Calculated properties

## TiSe2 (titanium diselenide) (space group Pbcn)
LDA results
volume: 20 Å³/atom
observed: TiSe2 (P-3m1): volume 21.60 Å³/atom (diffraction)

## AsCdHgI3Zn (space group Pm)
HSE06 results
remark: doubtful: it includes the strain energy of another functional's geometry
energy of mixing from Cd2HgAsI3 and Zn2HgAsI3 in the Pm structure: -0.971 meV/atom

## PbHfO3 (lead hafnate) (space group R3c)
revTPSS results
remark: doubtful: it includes the strain energy of another functional's geometry
formation energy: -2.6 eV/atom

## GaGe2Sb (space group I-42d)
r²SCAN results
remark: without LO-TO splitting
highest zone-center phonon: 276 cm-1

## PbFCl-type LaSeF (space group P4/nmm)
HSE06 results
computed band gap: 2.0 eV
observed: band gap 2.2 eV

## ordered Sc0.5In0.5N (space group I41/amd), at 10 GPa
r²SCAN results
change in volume: -4.479 %

## Li3AgTe (space group P63/m)
r²SCAN results
formation energy: -0.5 eV/atom

## BaSrLaHfO6 (space group Cm)
r²SCAN results
density: 6.546 g/cm³
mean distance to the nearest neighbour: 2.210 Å
lattice constant a: 10.51 Å
lattice constant b: 6.095 Å
lattice constant c: 6.138 Å
β of the conventional cell: 124.5 °

## Al6Fe4IrRu (space group I4/mmm)
SevenNet-l3i5 (machine-learned potential) results
volume: 12 Å³/atom

## La2PdSi3 (space group Pmm2)
PBEsol results
elastic Debye temperature: 353.4 K

## MoNb4TaW6 (space group I4/mmm)
PET-MAD-S 1.6 (machine-learned potential) results
shear modulus (Hill average): 67.12 GPa
Young's modulus (Hill average): 178.7 GPa
highest zone-centre vibration of the computed cell: 217.7 cm⁻¹
energy of mixing from TaNb2W3 and MoNb2W3 in the P4/mmm structure: -1.607 meV/atom
Poisson's ratio (Hill average): 0.331
longitudinal speed of sound in a polycrystal: 4.288 km/s

## Fr2NaBiH2F4 (space group I4/mmm)
PET-MAD-S 1.6 (machine-learned potential) results
shear modulus (Hill average): 25.13 GPa
Young's modulus (Hill average): 58.27 GPa
elastic constant C11: 68.37 GPa
elastic constant C12: 31.92 GPa
elastic constant C13: -1.46 GPa
elastic constant C33: 66.98 GPa

## B2Ni2Ti (space group I4/mmm)
SevenNet-l3i5 (machine-learned potential) results
lowest optical phonon at the zone centre (negative if imaginary): 179.6 cm⁻¹

## GaNbO4 (space group I-4m2)
PBEsol results
formation energy: -2.3 eV/atom

## NbRu2Ti (space group P4/mmm), +3.6% shear strain between [100] and [001]
HSE06 results
remark: without LO-TO splitting
highest zone-center phonon: 268 cm-1

## Sc2CuGa (space group P4/mmm)
PET-OMAD-S (machine-learned potential) results
elastic constant C44: 66.49 GPa
Poisson's ratio (Hill average): 0.288
longitudinal speed of sound in a polycrystal: 5.141 km/s
transverse speed of sound in a polycrystal: 2.803 km/s
elastic Debye temperature: 358.8 K